First-principles data

MVS gives SrHOF in P63mc (+3% shear strain between [1-100] and [11-20]) an average electron effective mass of 0.52 m₀.
MACE-MPA-0 (machine-learned potential) gives MnRu2Li in Fm-3m (remark: not the ground state) a cell volume per atom of 12 A^3/atom.
vdW-DF gives CoPdSn2 in P-3m1 a density of states N(E) averaged over approximately EF ± 0.2 eV of 0.665 states/eV per atom, a Fermi velocity averaged over the Fermi surface of 5.402 10⁵ m/s, a G_VRH of 32.02 GPa, an isotropic Young's modulus in the Voigt–Reuss–Hill (VRH) scheme of 85.92 GPa, an elastic constant C11 of 117.8 GPa and an elastic constant C12 of 83.84 GPa.
HSE06+D3 predicts that C18H16Cl2N4Pd in P-1 (at 1 gigapascals) has a length of lattice vector a of 6.919 angstrom, a unit-cell edge length b of 7.629 angstrom, a unit cell dimension c of 9.312 angstrom, a ρ of 1.902 g/cm3, an average nearest-neighbor distance ⟨dNN⟩ of 1.201 angstrom and a minimum first-shell distance around Cl of 2.293 angstrom. Experiment gives C18H16Cl2N4Pd (P-1) a = 7.166, b = 7.916, c = 9.529 Å (293 K, X-ray diffraction, on the paper's own axes).
HISS gives CuCo2Al3 in I4/mmm (+6.75% [100]/[001] shear strain) a theoretical energy gap of 0.0 eV.
MACE-MPA-0+D3(BJ) (machine-learned potential) gives Zr3GeO8 in I-42m (at 4.5 gigapascals) a cell volume per atom of 11 A^3/atom. Experiment gives Zr3GeO8 (I-42m) at ambient pressure a volume of 10.91 Å³/atom (diffraction).
GGA-PBEsol gives Y3Pd2Ga7 in R-3m a cell volume per atom of 18 A^3/atom.
GGA-PBEsol predicts that Ag3Cd2AsO6 in C2/m has a density of states N(E) averaged over approximately EF ± 0.4 eV of 0.152 states/eV per atom, a G_VRH of 28.80 GPa, an isotropic Young's modulus in the Voigt–Reuss–Hill (VRH) scheme of 79.88 GPa, a Poisson's ratio νH in the Hill approximation of 0.387, a speed of sound (longitudinal, polycrystalline) of 4.671 km s⁻¹ and a polycrystalline transverse sound velocity of 2.009 km s⁻¹.
GGA-PBEsol predicts that CaCuBi in Pnma has a compression modulus of 55 GPa.
PET-OMat-S (machine-learned potential) gives Z phase (TaCrN) (remark: without LO-TO splitting) a highest-frequency Γ mode without LO–TO splitting of 577 1/cm.
HSE predicts that HgSb2SeSCl2 in Cm (+2% biaxial strain in the (100) plane) has a length of lattice vector a of 14.84 angstrom, a unit-cell edge length b of 4.001 angstrom, a unit cell dimension c of 7.852 angstrom, a ρ of 4.683 g/cm3, an average nearest-neighbor distance ⟨dNN⟩ of 2.752 angstrom and a minimum first-shell distance around Hg of 3.602 angstrom.
HSE predicts that Li2SnTe3 in Cc has a theoretical energy gap of 1.8 eV.